First-principles data

NaV2HS2 in P4/mmm
functional: r2SCAN+rVV10
computed E_g (direct): 0.79 eV

Eu3Pt4In2 in C2/c
functional: GGA-PBE
crystallographic density D_x: 11.72 g/cm³
energy relative to competing phases: 69 meV/atom
E_coh: 4.45 eV atom⁻¹
D(E_F): 0.95 per eV per atom

CaIr in Pm3̄m, cubic
functional: GGA-PBE
crystallographic density D_x: 9.72 g/cm³
E_coh: 4.63 eV atom⁻¹
D(E_F): 0.54 per eV per atom

LiPbIrF₆ in R3, rhombohedral
functional: HSE
computed bandgap: 4.2 eV

Si₃N₄ in R3c, rhombohedral
functional: GGA-PBE
computed bandgap: 4.3 eV
experimental value: Si3N4 (amorphous): band gap = 5.0 eV (approximate value)

Cu2Sb-type MnAlGe in P4/nmm
functional: GGA-PBE
net magnetic moment μ: 0.7 μ_B/atom
experimental value: saturation moment per atom = 0.567 μB (Cu2Sb type)

RbHgCl₃ in P4/mmm, tetragonal
functional: HSE
computed bandgap: 2.6 eV

Li₂FeOSe in I4/mmm, tetragonal
functional: r²SCAN
enthalpy of formation: -1.4 eV atom⁻¹

Mn₂CrO₆ in P1̄, triclinic
functional: r2SCAN+U
atomic volume: 10 Å³ per atom

Mn2ZnGa in P4/mmm
functional: GGA-PBE
net magnetic moment μ: 1.3 μ_B/atom

La₂CCl₂ in P3̄m1, trigonal
functional: r2SCAN+rVV10
crystallographic density D_x: 4.61 g/cm³
E_coh: 5.44 eV atom⁻¹

tetragonal Na₃PS₄
functional: HSE
computed E_g (direct): 3.33 eV
experimental value: band gap = 4.05 eV (powder, UV-vis diffuse reflectance)

LiTl₃F₆ in Fm3̄m, cubic
functional: r²SCAN
atomic volume: 15 Å³ per atom

Ba3SrSn2O8 in Amm2
functional: HSE
computed E_g (direct): 4.41 eV

Cd₂OS in I4̄2d, tetragonal
functional: HSE
enthalpy of formation: -0.9 eV atom⁻¹

CrCoGe in P6₃/mmc, hexagonal
functional: GGA-PBE
atomic volume: 13 Å³ per atom
experimental value: volume = 12.43 Å³/atom (300 K, diffraction)

BaSc₂ZrS₆ in P312, trigonal
functional: HSE
computed bandgap: 2.3 eV

CaPt in Cmcm, orthorhombic, NSP calculation
functional: r²SCAN
atomic volume: 23 Å³ per atom

Y₂Te₃ in Cmcm, orthorhombic
functional: r²SCAN
crystallographic density D_x: 5.75 g/cm³
energy relative to competing phases: 71 meV/atom
E_coh: 4.64 eV atom⁻¹

Sr₃AsN in Pnma, orthorhombic
functional: HSEsol
enthalpy of formation: -1.0 eV atom⁻¹

Ag in Fm-3m
functional: GGA-PBE
enthalpy of formation: 0.0 eV atom⁻¹

RbRuBr₆ in R3̄m, rhombohedral, gap: HSE06, wavelength: 589, thickness: 500
functional: r2SCAN+rVV10
computed Kane parameter E_p for the transition across the lowest direct bandgap: 0.00 eV

GdCl2 in P2/c
functional: r2SCAN+rVV10
crystallographic density D_x: 4.80 g/cm³
energy relative to competing phases: 110 meV/atom
E_coh: 4.61 eV atom⁻¹
D(E_F): 0.18 per eV per atom

NaLuF4 in P4/mmm
functional: r²SCAN
crystallographic density D_x: 6.03 g/cm³
energy relative to competing phases: 19 meV/atom
E_coh: 5.42 eV atom⁻¹